Computed values

compound	symmetry	case	theory	remark	atomic volume [A^3/atom]	observed
Ni4Rh5Zn	P4/mmm	-	GGA-PBEsol	-	12.3	-
ZnNi₂Mn	R3̄m	-	MACE-MPA-0 (machine-learned potential)	not the ground state	12.2	-
GaPt₂Pu₂	P4/mbm	-	PET-OMat-S (machine-learned potential)	not the ground state	21.6	-
TiPbGeO₅	C2/c	at 8 GPa	GGA-PBEsol	-	12.2	-
C₂H₉N₄S₄P	Cc	-	MACE-MPA-0+D3(BJ) (machine-learned potential)	-	12.7	-
ordered Mg₀.₅Zn₀.₅Se	P6̄m2	+3% uniaxial strain along [0001]	PBEsol+D3(BJ)	-	22.7	-
silicon dioxide	P6₃22	-2% uniaxial strain along [1-100]	non-SCC DFTB (tight binding)	-	14.4	unstrained SiO2 (P3121): volume = 12.56 Å³/atom (diffraction)
AsCu₃	Pm3̄m	-	rev-vdW-DF2	-	13.0	AsCu3 (P-3c1): volume = 13.48 Å³/atom (diffraction)
MoMn₂S₄Se₂	P3m1	-	rev-vdW-DF2	-	18.0	-
copper(I) perrhenate	I4₁cd	-	r²SCAN	-	14.9	-
ordered Hf₀.₅Ti₀.₅VN₂	Pmm2	+0.8% uniaxial strain along [001]	GGA-PBEsol	-	9.5	-
GaNi₄Pt₄	I4/mmm	-	HSE	-	13.4	-
TiZr₄ScSi₄	P4/m	-	r²SCAN+SOC	-	18.2	-
ordered CuI₀.₇₅Cl₀.₂₅	P4̄3m	-	GGA-PBEsol	-	24.3	-
Ga₂NbTiAs₂	P4mm	-	r²SCAN	-	16.9	-
Cr₂V₃C₂N₃	R3m	-	GGA-PBEsol	-	8.5	-
hcp Ru	P63/mmc	+0.75% uniaxial strain along [11-20]	LAK	-	14.1	unstrained Ru (P63/mmc): volume = 13.57 Å³/atom (diffraction)
PtRh₆Mg	C2/m	-	r²SCAN	-	14.2	-
Cu₆Ni₆Ag₂Co	Fmm2	at 6 GPa	EAM (force field)	-	11.8	-
chromium mononitride	I4/mmm	-	optB86b-vdW	-	8.6	CrN (Fm-3m): volume = 8.92 Å³/atom (diffraction)
Sr3LaTa2Fe2O12	P1	spins ferromagnetic	GGA-PBEsol	-	12.5	-
FeIr2Ge	Fm-3m	-	PET-OMat-S (machine-learned potential)	-	14.0	-
Ni₃Te₄	R3̄m	at 10 GPa	HISS	-	18.0	-
KFr₃BrCl₃	Amm2	-	GGA-PBEsol	-	41.7	-